compound & space group & case & method & remark & result & experiment \\
\hline
VS2 & P63/mmc & on the lattice of NbS2 & HSE06+D3(BJ) & - & largest local spin magnetic moment μ$_{spin}$ 1.255 Bohr magnetons & - \\
fluorite AmO$_2$ & - & +0.75% biaxial strain in the (001) plane & DFT-r2SCAN & - & largest local spin magnetic moment μ$_{spin}$ 5.355 Bohr magnetons; E$_{strained}$ − E$_{unstrained}$ 1.577 meV atom⁻¹; ⟨σ$_∥$⟩ (tension positive) 2.907 GPa & - \\
Co2PdSiO4 & Fmm2 & +3% biaxial strain in the (001) plane & LDA+U & - & largest local spin magnetic moment μ$_{spin}$ 2.526 Bohr magnetons & - \\
Nb2Re2Se5Te3 & P3m1 & - & rev-vdW-DF2 & doubtful & largest local spin magnetic moment μ$_{spin}$ 0.293 Bohr magnetons & - \\
TlCoF6 & R-3 & - & DFT-HSE06 & - & largest local spin magnetic moment μ$_{spin}$ 3.319 Bohr magnetons & - \\
Cs2KCrBrCl5 & I4mm & - & DFT-r2SCAN & - & largest local spin magnetic moment μ$_{spin}$ 2.948 Bohr magnetons & - \\
tetragonal Co$_3$ZrSc$_2$ & P4/mmm & - & DFT-PBEsol & - & largest local spin magnetic moment μ$_{spin}$ 0.477 Bohr magnetons; E$_{MCA}$ (positive: easy axis, negative: easy plane) -0.001 meV atom⁻¹; MCA energy density (+ easy axis, − easy plane) -0.006 MJ/m³; element-resolved orbital moment for the most magnetic element 0.018 Bohr magnetons; G$_{Hill}$ 60.05 GPa; Hill-averaged Young's modulus 156.5 GPa & - \\
rhombohedral NiErO$_2$ & R$\bar{3}$m & - & DFT-HSE06 & not the ground state & largest local spin magnetic moment μ$_{spin}$ 2.949 Bohr magnetons & - \\
cubic FeRuBa$_2$O$_6$ & Fm$\bar{3}$m & -1.5% uniaxial strain along [111] & DFT-r2SCAN & - & largest local spin magnetic moment μ$_{spin}$ 4.034 Bohr magnetons; E$_{strained}$ − E$_{unstrained}$ 2.571 meV atom⁻¹; σ (uniaxial, tension positive) -3.987 GPa & - \\
In2MnZnF6 & Fm-3m & -2% uniaxial strain along [110] & PBEsol+U & - & largest local spin magnetic moment μ$_{spin}$ 4.233 Bohr magnetons; E$_{strained}$ − E$_{unstrained}$ 1.178 meV atom⁻¹; σ (uniaxial, tension positive) -1.237 GPa & - \\
monoclinic FeLiBr$_2$I$_2$ & C2 & -1.5% biaxial strain in the (001) plane & PBEsol+SOC & - & largest local spin magnetic moment μ$_{spin}$ 3.583 Bohr magnetons; maximum on-site orbital magnetic moment (absolute value) 0.099 Bohr magnetons & - \\
orthorhombic Zn$_3$MnTe$_2$Se$_2$ & Cmm2 & on the lattice of MnNi3Te2Se2 & vdW-DF-cx & - & largest local spin magnetic moment μ$_{spin}$ 3.793 Bohr magnetons & - \\
tetragonal Sn$_2$Pd$_2$Nd & I4/mmm & -3% uniaxial strain along [100], other dimensions held & DFT-HSE06 & - & largest local spin magnetic moment μ$_{spin}$ 3.084 Bohr magnetons & - \\
Ag5Co2S4Br & I4mm & on the lattice of Na5Co2S4Br & DFT-PBEsol & - & largest local spin magnetic moment μ$_{spin}$ 1.736 Bohr magnetons & - \\
Co2PtNi & Amm2 & -1.5% biaxial strain in the (100) plane & SOGGA & - & largest local spin magnetic moment μ$_{spin}$ 1.760 Bohr magnetons & - \\
CoCrRhSe4 & Cm & spins up-up-down & DFT-HSE06 & - & largest local spin magnetic moment μ$_{spin}$ 3.031 Bohr magnetons & - \\
gamma-MnS & P63mc & - & DFT-HSE06 & not the ground state & largest local spin magnetic moment μ$_{spin}$ 4.518 Bohr magnetons & ordered moment 5 μB (wurtzite, for Mn) \\
rhombohedral MnO & R$\bar{3}$m & -1.2% biaxial strain in the (0001) plane & PBEsol+U & - & largest local spin magnetic moment μ$_{spin}$ 4.424 Bohr magnetons & unstrained MnO (AF rB1 (rhombohedrally distorted B1), R-3m): ordered moment 4.45 μB (for Mn) \\
VSSe & Cm & spins ferromagnetic & MS0 & - & largest local spin magnetic moment μ$_{spin}$ 1.115 Bohr magnetons & - \\
trigonal CrLiTe$_2$ & P$\bar{3}$m1 & spins up-up-down & DFT (LDA) & - & largest local spin magnetic moment μ$_{spin}$ 2.999 Bohr magnetons; total energy with respect to the solution started from parallel spins -1.467 meV per Cr atom & CrLiTe2 (P-3m1): ordered moment 3.09 μB (for Cr, 1.8 K, neutron powder diffraction) \\
cubic SnAg$_2$Mn & Fm$\bar{3}$m & - & DFT-PBEsol & - & largest local spin magnetic moment μ$_{spin}$ 3.874 Bohr magnetons & - \\
rhombohedral BiCo$_2$SbO$_6$ & R$\bar{3}$ & spins ferromagnetic & DFT-HSE06 & - & largest local spin magnetic moment μ$_{spin}$ 2.692 Bohr magnetons & - \\
NpTeO$_5$ & - & two-dimensional (2D) nanosheet & HISS & - & largest local spin magnetic moment μ$_{spin}$ 0.799 Bohr magnetons & - \\
tetragonal Ir$_8$ReMn & P4/m & spins up-up-down & DFT-r2SCAN & - & largest local spin magnetic moment μ$_{spin}$ 3.608 Bohr magnetons & - \\
tetragonal NiCa$_2$N$_2$ & I4/mmm & +3.6% shear strain between [001] and [110] & DFT-r2SCAN & - & largest local spin magnetic moment μ$_{spin}$ 1.073 Bohr magnetons; E$_{strained}$ − E$_{unstrained}$ 2.283 meV atom⁻¹; τ$_{shear}$ 1.322 GPa & - \\
trigonal MnSb$_2$O$_6$ & P$\bar{3}$1m & - & HSEsol & - & largest local spin magnetic moment μ$_{spin}$ 4.625 Bohr magnetons & MnSb2O6 (trigonal chiral P321): ordered moment 4.6 μB (for Mn, 2.6 K, neutron powder diffraction) \\
MnPb3O8 & R-3m & - & LDA (VWN) & - & largest local spin magnetic moment μ$_{spin}$ 2.573 Bohr magnetons & - \\
hexagonal AgGdO$_2$ & P6$_3$/mmc & - & r2SCANh & - & largest local spin magnetic moment μ$_{spin}$ 6.771 Bohr magnetons & - \\
L12 Pd$_3$V & - & - & DFT-r2SCAN & - & largest local spin magnetic moment μ$_{spin}$ 1.689 Bohr magnetons & - \\
NaFeH3 & P63/mmc & spins 90° spiral & DFT-HSE06 & - & largest local spin magnetic moment μ$_{spin}$ 0.001 Bohr magnetons & - \\
orthorhombic CoSr$_3$N$_3$ & Cmcm & - & DFT-r2SCAN & - & largest local spin magnetic moment μ$_{spin}$ 1.488 Bohr magnetons & - \\
tetragonal InPt$_2$Cr & P4/mmm & +2.4% biaxial strain in the (001) plane & DFT-HSE06 & doubtful: the run may have ended in a false, metastable or unconverged electronic or spin state & largest local spin magnetic moment μ$_{spin}$ 3.797 Bohr magnetons & - \\